MoHf2C3 (P63mc) by DFT (PBEsol) -> calculated density 9.469 g/cm³, average nearest-neighbor distance 2.055 Å, length of lattice vector a 3.560 Å, c-axis lattice parameter 15.63 Å, average Hf-site bond length (4 nearest neighbors) 2.164 Å
Mg₃Cd₅O₈ (P3m1, #156) by DFT (PBEsol) -> calculated density 5.417 g/cm³, average nearest-neighbor distance 2.067 Å, length of lattice vector a 3.449 Å, c-axis lattice parameter 22.71 Å, average Cd-site bond length (4 nearest neighbors) 2.176 Å
Re₃Co₃Pt₂ (Amm2, #38) by DFT (PBEsol) -> calculated density 17.70 g/cm³, average nearest-neighbor distance 2.568 Å, length of lattice vector a 4.217 Å, lattice constant b 5.394 Å, c-axis lattice parameter 9.284 Å, average Co-site bond length (12 nearest neighbors) 2.639 Å
Na₂SnSe₃ (P1̄, #2) by DFT (PBEsol) -> calculated density 4.215 g/cm³, average nearest-neighbor distance 2.654 Å, length of lattice vector a 6.013 Å, lattice constant b 6.934 Å, c-axis lattice parameter 8.316 Å, mean distance between the Na site and its first-shell neighbors 3.338 Å; vs experiment: Na2SnSe3 (monoclinic): density 3.92 g/cm³ (experimental density)
In₂NAs (P4̄m2, #115) by DFT (PBE) -> calculated density 6.003 g/cm³, average nearest-neighbor distance 2.357 Å, length of lattice vector a 3.959 Å, c-axis lattice parameter 5.623 Å, average N-site bond length (4 nearest neighbors) 2.274 Å
YSc₂GaN₄ (R3̄m, #166), ordered, space group R3̄m, 20% unlike pairs by DFT (PBE) -> calculated density 5.325 g/cm³, average nearest-neighbor distance 2.262 Å, length of lattice vector a 3.248 Å, c-axis lattice parameter 62.36 Å
YGa3N4 (Pm-3m) by DFT (PBE) -> calculated density 6.401 g/cm³, average nearest-neighbor distance 2.256 Å, length of lattice vector a 4.512 Å, average Y-site bond length (6 nearest neighbors) 2.256 Å
PbSnS3 (Pnma) by DFT (PBE) -> calculated density 5.570 g/cm³, average nearest-neighbor distance 2.600 Å, length of lattice vector a 9.087 Å, lattice constant b 3.866 Å, c-axis lattice parameter 14.33 Å, average Sn-site bond length (6 nearest neighbors) 2.606 Å; vs experiment: density 6.01 g/cm³ (orthorhombic, calculated from X-ray cell), a = 8.738, b = 3.792, c = 14.052 Å (diffraction, on the paper's own axes)
Sc₂ZrSiO₇ (Cmc2₁, #36) by DFT (PBE) -> calculated density 4.210 g/cm³, average nearest-neighbor distance 1.894 Å, length of lattice vector a 3.508 Å, lattice constant b 27.59 Å, c-axis lattice parameter 5.235 Å, average Si-site bond length (5 nearest neighbors) 1.761 Å
Ti₃AlN (Pm3̄m, #221) by DFT (PBE) -> calculated density 4.358 g/cm³, average nearest-neighbor distance 2.235 Å, length of lattice vector a 4.128 Å, average N-site bond length (6 nearest neighbors) 2.064 Å; vs experiment: a = 4.112 Å (powder)
ZnPbO₂ (P4mm, #99) by rev-vdW-DF2 -> calculated density 7.418 g/cm³, average nearest-neighbor distance 2.152 Å, length of lattice vector a 3.987 Å, c-axis lattice parameter 12.87 Å, average Zn-site bond length (4 nearest neighbors) 2.025 Å
NiAuSn₂ (P3̄m1, #164) by DFT (PBE) -> calculated density 10.12 g/cm³, average nearest-neighbor distance 2.667 Å, length of lattice vector a 4.173 Å, c-axis lattice parameter 5.366 Å, average Ni-site bond length (8 nearest neighbors) 2.667 Å; vs experiment: a = 4.124, c = 5.292 Å (single crystal, X-ray diffraction)
Cd2SrIrO6 (Fm-3m) by DFT (PBEsol) -> calculated density 6.785 g/cm³, average nearest-neighbor distance 2.137 Å, length of lattice vector a 8.378 Å, average Cd-site bond length (12 nearest neighbors) 2.970 Å
Li₄PtPdF₁₂ (R3̄m, #166) by DFT (PBE) -> calculated density 3.595 g/cm³, average nearest-neighbor distance 1.972 Å, length of lattice vector a 5.520 Å, c-axis lattice parameter 29.26 Å, average Li-site bond length (12 nearest neighbors) 2.721 Å
KAg₂Cl₃ (Immm, #71) by DFT (PBEsol) -> calculated density 4.345 g/cm³, average nearest-neighbor distance 2.702 Å, length of lattice vector a 3.993 Å, lattice constant b 5.885 Å, c-axis lattice parameter 11.75 Å, average Ag-site bond length (6 nearest neighbors) 2.783 Å
InAlN₂O₈ (C2, #5) by DFT (PBE) -> calculated density 3.530 g/cm³, average nearest-neighbor distance 1.474 Å, length of lattice vector a 6.096 Å, lattice constant b 6.610 Å, c-axis lattice parameter 6.954 Å, conventional unit cell angle β 90.72 °
Ge₂As₂S₂Te₃ (Cm, #8) by r2SCAN meta-GGA -> calculated density 4.957 g/cm³, average nearest-neighbor distance 2.486 Å, length of lattice vector a 13.27 Å, lattice constant b 5.645 Å, c-axis lattice parameter 9.267 Å, conventional unit cell angle β 134.2 °
Mg₂CeLa (Fm3̄m, #225), +1% biaxial strain parallel to (001) by DFT (PBEsol) -> calculated density 4.738 g/cm³, average nearest-neighbor distance 3.341 Å, shortest Mg–neighbor distance in the first coordination shell 3.341 Å, maximum distance from Mg to its first-shell neighbors 3.341 Å, perpendicular strain ε⊥ along the (001) normal -1.280 %
Ti₇Nb (Im3̄m, #229) by DFT (PBE) -> calculated density 5.165 g/cm³, average nearest-neighbor distance 2.817 Å, length of lattice vector a 6.505 Å, average Ti-site bond length (8 nearest neighbors) 2.817 Å
InGa₂N₃ (I4̄m2, #119) by DFT (PBEsol) -> calculated density 6.488 g/cm³, average nearest-neighbor distance 1.990 Å, length of lattice vector a 3.283 Å, c-axis lattice parameter 14.08 Å, average N-site bond length (4 nearest neighbors) 2.020 Å
4H-Ag (P6₃/mmc, #194) by DFT-LDA -> calculated density 11.19 g/cm³, average nearest-neighbor distance 2.820 Å, length of lattice vector a 2.820 Å, c-axis lattice parameter 9.300 Å, average Ag-site bond length (12 nearest neighbors) 2.829 Å; vs experiment: a = 2.886, c = 10 Å (diffraction); Ag (Fm-3m): density 10.5 g/cm³ (bulk)
Mg₂SrSn₂S₅ (I4/mmm, #139) by DFT (PBE) -> calculated density 3.825 g/cm³, average nearest-neighbor distance 2.641 Å, length of lattice vector a 4.069 Å, c-axis lattice parameter 28.00 Å, average Sr-site bond length (6 nearest neighbors) 2.965 Å
Li₆CdCl₈ (Fm3̄m, #225) by DFT (PBE) -> calculated density 2.534 g/cm³, average nearest-neighbor distance 2.618 Å, length of lattice vector a 10.47 Å, average Li-site bond length (6 nearest neighbors) 2.617 Å
ScGa₂BP₄ (Pm, #6) by DFT (PBE) -> calculated density 3.384 g/cm³, average nearest-neighbor distance 2.210 Å, length of lattice vector a 6.344 Å, lattice constant b 3.709 Å, c-axis lattice parameter 6.654 Å, conventional unit cell angle β 90.08 °